hybrid DFT (HSE06) predicts that C (space group Fd-3m) has a theoretical Eg^dir of 6.997 eV. In experiments on it, the smallest direct gap is 7.3 eV (diamond, 298 K).
LMBJ gives PbSi5 (space group C2/m, #12) a theoretical Eg^dir of 0.481 eV.
DFT (r2SCAN) predicts that LiHgBiF6 (space group P3, #143) (uniaxial strain ε = +1% along [0001]) has a theoretical Eg^dir of 4.356 eV.
mBJ gives Mg2ZrGeN4 (space group Pmn21, #31) a theoretical Eg^dir of 4.028 eV.
TM predicts that CsCuO2 (space group Cmcm, #63) has a theoretical Eg^dir of 1.392 eV.
hybrid DFT (HSE06) gives MgCd4S2Te3 (space group R3m) a theoretical Eg^dir of 0.967 eV.
DFT (PBEsol) gives Ag2ZrF6 (space group P-31m, #162) a theoretical Eg^dir of 2.354 eV.
M06-2X predicts that Li2MgHgF6 (space group R3) has a theoretical Eg^dir of 8.662 eV.
r²SCAN0 gives MgSe (magnesium selenide) (space group P42/mnm, #136) (P = 1.5 GPa) a theoretical Eg^dir of 4.782 eV. As measured, MgSe (zinc blende, F-43m) at ambient pressure has a band gap of 4.05 eV (300 K).
r²SCAN+rVV10+SOC gives Cd3ZnTe4 (space group Amm2, #38) (ε = +3% along [100], all other strain components zero) a theoretical Eg^dir of 0.830 eV.
DSH gives InGa3Te3Se (space group P3m1, #156) (-0.75% equibiaxial strain in (0001)) a theoretical Eg^dir of 1.735 eV.
DFT (r2SCAN) predicts that Na2PdC2 (space group P-3m1, #164) has a theoretical Eg^dir of 1.063 eV. Experiment gives Na2PdC2 (P-3m1) a smallest direct gap of 2.09 eV (powder, diffuse reflectance).
DFT (LDA) gives Mg2Cd2HgSeTe4 (space group Cm) (-1% biaxial strain in the (010) plane) a theoretical Eg^dir of 0.604 eV.
DSH predicts that YSeF (yttrium fluoroselenide) (space group P63mc, #186) has a theoretical Eg^dir of 4.507 eV.
DD-r²SCANH gives ε-bismuth oxide (-3% equibiaxial strain in (100)) a theoretical Eg^dir of 3.650 eV. In the lab, unstrained Bi2O3 (β, tetragonal, P-421c) shows a band gap of 2.58 eV.
DSH gives AlGaZnO4 (space group R3m, #160) a theoretical Eg^dir of 5.375 eV.
DFT (r2SCAN) predicts that patronite VS4 (space group C2/c) has a theoretical Eg^dir of 1.100 eV. Experimentally, it has a band gap of 1.0 eV (approximate).
r²SCAN0 gives Ga4PAs3 (space group Pmm2, #25) a theoretical Eg^dir of 2.552 eV. As measured, Ga4PAs3 (alloy, F-43m) has a band gap of 1.72 eV (film, photoluminescence).
DFT (r2SCAN) predicts that Sr2MgSe3 (space group Immm, #71) (using the Ca2MgSe3 cell parameters) has a theoretical Eg^dir of 2.932 eV.
TM gives Mg3GeS4 (space group I-42m, #121) (using the Mg3GeSe4 cell parameters) a theoretical Eg^dir of 2.238 eV.
GW (G0W0 from HSE06) predicts that HgBeZn2S2Se2 (space group P2, #3) has a theoretical Eg^dir of 2.439 eV.
HISS gives α-tellurium dioxide (-3% equibiaxial strain in (110)) a theoretical Eg^dir of 4.747 eV. As measured, unstrained TeO2 (alpha-TeO2 (paratellurite), P41212) has a smallest direct gap of 3.79 eV (powder, diffuse reflectance spectroscopy).
DFT (PBEsol) predicts that InSbO3 (space group R3m, #160) (P = 4.5 GPa) has a theoretical Eg^dir of 3.627 eV.
RS-DDH predicts that stannite-type silver zinc tin sulfide (+1% equibiaxial strain in (110)) has a theoretical Eg^dir of 1.408 eV.